Simulation summary

Task: estimate the r2SCAN result for Rb2Ag2SeTe [P-6m2] (remark: without LO-TO splitting).
Answer: highest phonon wavenumber at q = 0 (without LO–TO splitting) 155 1/cm

In experiments on unstrained Nb (Im-3m), the volume is 18.56 Å³/atom (diffraction).
Task: estimate the PBEsol result for Nb (under biaxial strain of +2% in the (001) plane).
Answer: average volume per atom 17.7 A^3/atom

Task: estimate the r2SCAN+SOC result for orthorhombic WTi<sub>3</sub>Si<sub>2</sub>Ge<sub>2</sub> [Pmmm, No. 47].
Answer: density of electronic states g(E) within roughly 0.2 eV on either side of the Fermi level 0.490 states/eV per atom

Task: estimate the AM05 result for cubic Ir-Pt compound IrPt<sub>3</sub> [Pm-3m, No. 221].
Answer: average volume per atom 14.7 A^3/atom

Task: estimate the r2SCAN+SOC result for tetragonal Sc-Pd-Au compound Sc<sub>2</sub>PdAu<sub>3</sub> [P4mm, No. 99].
Answer: average volume per atom 17.8 A^3/atom

In the lab, unstrained Ga2O3 (beta (monoclinic), C2/m) shows a highest zone-centre phonon of 766.2 cm⁻¹ (single crystal, Raman spectroscopy).
Task: estimate the r2SCAN result for Rh2O3(II)-type Ga<sub>2</sub>O<sub>3</sub> (under biaxial strain of -1% in the (100) plane) (remark: without LO-TO splitting).
Answer: highest phonon wavenumber at q = 0 (without LO–TO splitting) 753 1/cm

Task: estimate the r2SCAN result for cubic Cu-Zn-Bi compound CuZnBi [F-43m, No. 216].
Answer: density of electronic states g(E) within roughly 0.2 eV on either side of the Fermi level 0.306 states/eV per atom and average electron speed at the Fermi level 10.66 10⁵ m/s

Task: estimate the PBEsol result for tetragonal ordered MnAl<sub>0.75</sub>In<sub>0.25</sub> [I4/mmm, No. 139].
Answer: excess enthalpy over a mechanical mixture of P4/mmm MnAl and P4/mmm MnIn 52.02 meV atom⁻¹, ν<sub>VRH</sub> 0.254, longitudinal acoustic velocity (polycrystalline average) 6.212 km s⁻¹, polycrystalline shear wave velocity 3.568 km s⁻¹ and θ<sub>D</sub>^el 493.4 K

Task: estimate the RS-DDH result for rhombohedral Zn<sub>2</sub>HfSiO<sub>6</sub> [R3, No. 146].
Answer: calculated minimum direct band gap 6.031 eV

When CaTe (Fm-3m) is measured, the volume is 31.93 Å³/atom (diffraction).
Q: What does MACE-MPA-0+D3(BJ) (machine-learned potential) give for B1 CaTe?
A: The average volume per atom is 31.1 A^3/atom.

Q: What does rVV10 give for NbPt2S2Se4 [P3m1]?
A: The formation energy from the elements is -0.54 eV atom⁻¹.

Q: What does MACE-MPA-0 (machine-learned potential) give for tetragonal Hf-Ti-Mn-Rh compound HfTiMnRh [P4mm, No. 99] (remark: without LO-TO splitting)?
A: The highest phonon wavenumber at q = 0 (without LO–TO splitting) is 274 1/cm.

Q: What does PBEsol give for AlB4N5 [Imm2]?
A: The lowest zone-center optical phonon frequency (negative if imaginary) is 292.5 1/cm, the average high-frequency dielectric constant is 4.759, the Tr(κ<sub>L</sub>)/3 at room temperature is 198.9 W/(m K), the lattice thermal conductivity (κ<sub>xx</sub> + κ<sub>yy</sub> + κ<sub>zz</sub>)/3 at room temperature with one isotope per element is 226.0 W/(m K) and the mean long-wavelength refractive index is 2.182.

Q: What does MACE-MPA-0 (machine-learned potential) give for Zr2CuAs4 [P-4m2]?
A: The lowest zone-center optical phonon frequency (negative if imaginary) is 82.61 1/cm.

Q: What does PET-MAD-S 1.6 (machine-learned potential) give for orthorhombic rubidium potassium sodium fluoride (RbKNaF<sub>3</sub>) [Imm2, No. 44] (remark: doubtful: the cell and its end members may not have kept one structure)?
A: The excess enthalpy over a mechanical mixture of Immm RbNa<sub>2</sub>F<sub>3</sub> and Immm RbK<sub>2</sub>F<sub>3</sub> is 27.46 meV atom⁻¹.

Task: estimate the PBEsol result for monoclinic W-Nb-Ru-Cu compound WNbRuCu [P2/m, No. 10].
Answer: bulk modulus K 253 GPa

Q: What does PBEsol give for monoclinic Sr<sub>2</sub>Bi<sub>2</sub>O<sub>2</sub>S<sub>3</sub> [C2/m, No. 12]?
A: The direction-averaged hole mass m<sub>h</sub> (harmonic mean) is 0.514 m₀, the isotropic shear modulus μ (Hill approximation) is 25.17 GPa, the isotropic Young's modulus in the Voigt–Reuss–Hill (VRH) scheme is 64.66 GPa, the ν<sub>VRH</sub> is 0.285 and the longitudinal acoustic velocity (polycrystalline average) is 3.730 km s⁻¹.

Q: What does r2SCAN give for cubic Ti-Ag-Zn compound TiAgZn<sub>2</sub> [Fm-3m, No. 225] (lattice fixed to that of ZrAgZn<sub>2</sub>)?
A: The average nearest-neighbour interatomic distance is 2.783 Å and the avg. NN distance at the Ti site (8 neighbors) is 2.783 Å.

Experiment gives unstrained CoPt3 (Pm-3m) a volume of 14.06 Å³/atom (diffraction).
Task: estimate the PBEsol result for cubic Co-Pt compound CoPt<sub>3</sub> [Pm-3m, No. 221] (under biaxial strain of -3% in the (001) plane).
Answer: average volume per atom 13.7 A^3/atom

Task: estimate the r2SCAN+D3(BJ) result for rhombohedral zinc titanium tin oxide (Zn<sub>2</sub>TiSnO<sub>6</sub>) [R3, No. 146].
Answer: average volume per atom 10.8 A^3/atom

Q: What does PBEsol give for monoclinic Ge<sub>3</sub>TiO<sub>8</sub> [P2/m, No. 10]?
A: The θ<sub>D</sub>^el is 737.9 K.

Task: estimate the r2SCAN result for ZrTaFe2 [P4/mmm].
Answer: formation energy from the elements -0.03 eV atom⁻¹

Task: estimate the rSCAN result for orthorhombic Zr-Pt-Ag compound ZrPtAg<sub>2</sub> [Cmcm, No. 63].
Answer: density of electronic states g(E) within roughly 0.2 eV on either side of the Fermi level 0.527 states/eV per atom

As measured, MoP (P-6m2) has a highest zone-centre phonon of 409 cm⁻¹ (single crystal, Raman at room temperature).
Q: What does PET-OMat-S (machine-learned potential) give for MoP [P63/mmc] (remark: without LO-TO splitting)?
A: The highest phonon wavenumber at q = 0 (without LO–TO splitting) is 450 1/cm.

Q: What does r2SCAN+rVV10 give for tetragonal ordered TiPtCuIn<sub>0.5</sub>Al<sub>0.5</sub> [P-4m2, No. 115]?
A: The density of electronic states g(E) within roughly 0.2 eV on either side of the Fermi level is 0.399 states/eV per atom.

Q: What does r2SCAN give for rhombohedral indium gallium zinc oxide (InGaZnO<sub>4</sub>) [R3m, No. 160] (under 5 GPa pressure)?
A: The average volume per atom is 11.3 A^3/atom.

Task: estimate the SevenNet-l3i5 (machine-learned potential) result for tetragonal Hf-Ni-Cu compound Hf<sub>3</sub>Ni<sub>2</sub>Cu [P4/mmm, No. 123].
Answer: formation energy from the elements -0.34 eV atom⁻¹

Q: What does PET-MAD-S 1.6+D3(BJ) (machine-learned potential) give for orthorhombic CsCN [Pmmn, No. 59]?
A: The bulk modulus K is 14 GPa.

Q: What does PBEsol give for tetragonal ordered Mg<sub>0.2</sub>Zn<sub>0.8</sub>O [I4/mmm, No. 139] (under biaxial strain of +1.5% in the (100) plane)?
A: The average volume per atom is 9.9 A^3/atom.

Q: What does PBEsol give for ZnLuGaSe2STe [P1]?
A: The lowest zone-center optical phonon frequency (negative if imaginary) is 39.27 1/cm, the average high-frequency dielectric constant is 7.525 and the mean long-wavelength refractive index is 2.743.

Q: What does rSCAN give for TaRh2Ni [P4/mmm]?
A: The density of electronic states g(E) within roughly 0.2 eV on either side of the Fermi level is 0.823 states/eV per atom and the average electron speed at the Fermi level is 2.805 10⁵ m/s.

Task: estimate the mBEEF result for Li2TiTeO6 [Fm-3m].
Answer: effective mass of electrons 0.43 m₀